First-principles data

Within SCC-DFTB (tight binding), R8 Si (R-3) is found to have an energy relative to the lonsdaleite structure of 217.3 meV/atom.
SrHgPBr (Pmm2, #25) was studied in PBE+D3(BJ), where its hole mass (harmonic mean over directions) equals 0.965 m_e, its shear modulus (Hill average) equals 12.97 GPa, its Young's modulus (Hill average) equals 33.06 GPa, its Poisson's ratio (Hill average) equals 0.274 and its longitudinal speed of sound in a polycrystal equals 2.713 km/s.
ScFeO3 (R3c, #161) was studied in r2SCAN+rVV10 (remark: doubtful: it includes the strain energy of another functional's geometry), where its energy of formation equals -2.6 eV per atom.
Within PBE, LiAgMn2O4 (P2/m, #10) (FM) is found to have an energy of formation of -1.4 eV per atom.
KNbS3 (R3m, #160) was studied in PBE (remark: doubtful: the gap is so narrow that the bands may be inverted), where its mean electron mass equals 0.43 electron masses.
CaSO4 (F-43m) (+2% uniaxial strain along [111]) was studied in PBE (remark: without LO-TO splitting), where its top optical phonon equals 1056 cm⁻¹. In experiments on unstrained CaSO4 (Cmcm), the highest zone-centre phonon is 1160 cm⁻¹ (Raman).
Within rev-vdW-DF2, MnSnO2Br2 (Pmm2, #25) is found to have a density of 5.022 g/cm³, a mean distance to the nearest neighbour of 2.274 Å, a lattice constant a of 3.574 Å, a lattice constant b of 3.986 Å, a lattice constant c of 8.482 Å and a mean distance from the Sn site to its 4 nearest neighbours of 2.104 Å.
Within r2SCAN+D3(BJ), Al2PAs (P3m1) (+1% uniaxial strain along [0001]) is found to have a mean electron mass of 0.32 electron masses.